With DFT-PBE, we obtain for ordered Ge1.5Si1.5N4 [Pm, no. 6] a calculated max. energy gap near EF of 3.203 eV and a calculated electronic gap between occupied and empty levels of 3.203 eV. With HSE06@PBE, we obtain for Al3PAs2 [P3m1, no. 156] a calculated max. energy gap near EF of 1.958 eV and a calculated electronic gap between occupied and empty levels of 1.958 eV. Calculations on a neutral vacant Ga site (Va_Ga) (site 2 of 4) in Ga2AlAs3 [P1, no. 1] (24 atoms per supercell) with PBE+D3 yield a calculated max. energy gap near EF of 0.596 eV and a calculated electronic gap between occupied and empty levels of 0.000 eV. Calculations on Hf on the Y site (Hf_Y) in spinel MgY2Se4 (x_Hf = 12.5%) with DFT-PBE yield a calculated max. energy gap near EF of 1.242 eV and a calculated electronic gap between occupied and empty levels of 0.000 eV. Calculations on a neutral O interstitial in alpha-Si3N4 [P31c] (28-atom cell) with HSE06@PBE yield a calculated max. energy gap near EF of 5.559 eV and a calculated electronic gap between occupied and empty levels of 5.559 eV. In the lab, undoped Si3N4 (P31c) shows an optical gap of 5.6 eV (powder, diffuse reflectance edge). With DFT-r2SCAN, we obtain for a neutral vacant O site (Va_O) (5-fold site) in orthorhombic lanthanum scandate [Pnma, no. 62] (40 atoms per supercell) a calculated max. energy gap near EF of 3.199 eV and a calculated electronic gap between occupied and empty levels of 1.115 eV. When undoped LaScO3 (Pnma) is measured, the band gap is 6.0 eV (onset of optical conductivity). With LDA (VWN), we obtain for S on the N site (S_N) (site 4 of 6) in Y3ScIn4Al4N12 [P3m1, no. 156] (1 of 12 replaced) a calculated max. energy gap near EF of 1.290 eV and a calculated electronic gap between occupied and empty levels of 0.000 eV. Calculations on a neutral vacant Al site (Va_Al) (site 4 of 4) in Ga2Al4PAs5 [Cm, no. 8] (36 atoms per supercell) with DFT-PBEsol yield a calculated max. energy gap near EF of 0.950 eV and a calculated electronic gap between occupied and empty levels of 0.000 eV. Calculations on neutral H at an interstitial site (H_i) in ordered Sn0.5Ge2Si0.5N4 [Pm, no. 6] (28 atoms per supercell) with DFT-PBE yield a calculated max. energy gap near EF of 1.298 eV and a calculated electronic gap between occupied and empty levels of 0.000 eV. Calculations on Sb on the Te site (Sb_Te) in ordered CdSe0.5Te0.5 [R3m, no. 160] (-1.2% biaxial strain in the (0001) plane (cubic {111}), 1 in 7 substituted) with r2SCAN+D4 yield a calculated max. energy gap near EF of 0.472 eV and a calculated electronic gap between occupied and empty levels of 0.000 eV. With DFT-PBEsol, we obtain for a neutral P-on-Ge antisite in chalcopyrite ZnGeP2 [I-42d] (32-atom cell) a calculated max. energy gap near EF of 0.752 eV and a calculated electronic gap between occupied and empty levels of 0.000 eV. Experiment gives undoped ZnGeP2 (chalcopyrite, I-42d) a band gap of 2.2 eV (298 K). With vdW-DF, we obtain for ordered Sc0.75In0.25N [P4/mmm, no. 123] a calculated max. energy gap near EF of 0.404 eV and a calculated electronic gap between occupied and empty levels of 0.404 eV. Calculations on Sb substituting for P in Ga4As3P [P-43m] (1 in 4) with DFT-PBE yield a calculated max. energy gap near EF of 0.718 eV and a calculated electronic gap between occupied and empty levels of 0.718 eV. Experimentally, Ga4As3P (alloy, F-43m) has a band gap of 1.72 eV (film, photoluminescence). With DFT-PBEsol, we obtain for K on the Ba site (K_Ba) (12-fold site) in Ba3SrNb2O9 [P-3m1, no. 164] (1 of 6 replaced) (remark: doubtful: the moment doesn't fit the electron count, so bands are partly filled on this k-mesh) a calculated max. energy gap near EF of 2.832 eV and a calculated electronic gap between occupied and empty levels of 0.000 eV. With DFT-r2SCAN, we obtain for a neutral vacant C site (Va_C) in strontium carbide-I (48 atoms per supercell) (remark: doubtful) a calculated max. energy gap near EF of 1.013 eV. With r2SCAN+D3(BJ), we obtain for a neutral vacant Ga site (Va_Ga) in InGa2P3 [I-4m2, no. 119] (30 atoms per supercell) a calculated max. energy gap near EF of 1.541 eV and a calculated electronic gap between occupied and empty levels of 0.000 eV. Calculations on a neutral Hf-on-Ba antisite defect (Hf_Ba) in cubic perovskite barium hafnium sulfide (40 atoms per supercell) with PW91 yield a calculated max. energy gap near EF of 0.780 eV and a calculated electronic gap between occupied and empty levels of 0.000 eV. With PW91, we obtain for hexagonal germanium dioxide a calculated max. energy gap near EF of 3.225 eV and a calculated electronic gap between occupied and empty levels of 3.225 eV. Measurements on GeO2 (P3221) find a band gap of 6.6 eV (hexagonal, quartz type). Calculations on Se substituting for Cl in NaO3Cl [P-1] (1 in 6) with PBEsol+D3(BJ) yield a calculated max. energy gap near EF of 4.210 eV and a calculated electronic gap between occupied and empty levels of 0.485 eV. Calculations on InAl3O6 [R3] with PBE+D3 yield a calculated max. energy gap near EF of 3.462 eV and a calculated electronic gap between occupied and empty levels of 3.462 eV. With r2SCAN+rVV10, we obtain for ordered Sn0.2Ge0.8Se0.2Te0.8 [Cm, no. 8] a calculated max. energy gap near EF of 0.656 eV and a calculated electronic gap between occupied and empty levels of 0.656 eV. Calculations on a neutral vacant Se site (Va_Se) (site 1 of 4) in ordered W0.25Mo0.75Se2 [Pmm2, no. 25] (24 atoms per supercell) with DFT-HSE06 yield a calculated max. energy gap near EF of 0.645 eV and a calculated electronic gap between occupied and empty levels of 0.645 eV. With DFT-PBE, we obtain for a neutral vacant C site (Va_C) (5-fold site) in KLaC4 [C2, no. 5] (24 atoms per supercell) (remark: doubtful) a calculated max. energy gap near EF of 0.450 eV. Calculations on Zr on the Y site (Zr_Y) (site 1 of 2) in Y3InN4 [R-3m, no. 166] (1 of 12 replaced) with DFT-PBEsol yield a calculated max. energy gap near EF of 0.725 eV and a calculated electronic gap between occupied and empty levels of 0.000 eV. Calculations on Ba on the Cs site (Ba_Cs) in tetragonal CsPb2Br5 (1 of 4 replaced) with DFT-HSE06 yield a calculated max. energy gap near EF of 3.474 eV, a calculated electronic gap between occupied and empty levels of 0.000 eV, a total spin moment per cell of 1 μB and a largest atomic spin magnetic moment of 0.314 μB. Experimentally, undoped CsPb2Br5 (tetragonal layered, I4/mcm) has an optical gap of 3.4 eV (single crystal, UV-vis absorption). With DFT-HSE06, we obtain for ordered Hf0.5Ti0.5O2 [P2_1/m, no. 11] a calculated max. energy gap near EF of 5.214 eV and a calculated electronic gap between occupied and empty levels of 5.214 eV. In the lab, Hf0.5Ti0.5O2 (orthorhombic, Pbcn) shows an optical gap of 3.42 eV (film, annealed, indirect allowed transition, XPS Hf:Ti 0.38:0.62, optical absorption). Calculations on rock-salt lithium fluoride with HSE06@PBE yield a calculated max. energy gap near EF of 11.54 eV and a calculated electronic gap between occupied and empty levels of 11.54 eV. As measured, it has an optical gap of 12.6 eV (lowest exciton). Calculations on a neutral Se-on-S antisite defect (Se_S) in ordered PbS0.5Se0.5 [R-3m, no. 166] (28 atoms per supercell) with DFT-HSE06 yield a calculated max. energy gap near EF of 1.043 eV and a calculated electronic gap between occupied and empty levels of 1.043 eV. In the lab, undoped PbS0.5Se0.5 (alloy, Fm-3m) shows a band gap of 0.33 eV (300 K). Calculations on a neutral vacant Te site (Va_Te) in zinc-blende magnesium telluride (32 atoms per supercell) with PBE0@PBE yield a calculated max. energy gap near EF of 2.978 eV and a calculated electronic gap between occupied and empty levels of 2.978 eV. Measurements on undoped MgTe (F-43m) find a band gap of 3.5 eV (quoted in the Experimental column of Table 1). With DFT-PBE, we obtain for Bi on the Pb site (Bi_Pb) in B1 lead selenide (x_Bi = 6.25%) a calculated max. energy gap near EF of 0.304 eV and a calculated electronic gap between occupied and empty levels of 0.000 eV. Experiment gives undoped PbSe (Fm-3m) a band gap of 0.27 eV (approximate). With DFT-r2SCAN, we obtain for ordered LiZnAs0.25P0.75 [P-43m, no. 215] a calculated max. energy gap near EF of 1.234 eV and a calculated electronic gap between occupied and empty levels of 1.234 eV. Calculations on a neutral Mg-on-Zn antisite defect (Mg_Zn) in ordered Mg0.25Zn0.75O [P-43m, no. 215] (32 atoms per supercell) with HSE06@PBE yield a calculated max. energy gap near EF of 3.115 eV and a calculated electronic gap between occupied and empty levels of 3.115 eV. Experiment gives Mg0.25Zn0.75O (alloy, wurtzite, P63mc) a band gap of 3.8 eV (film, 300 K, optical absorption).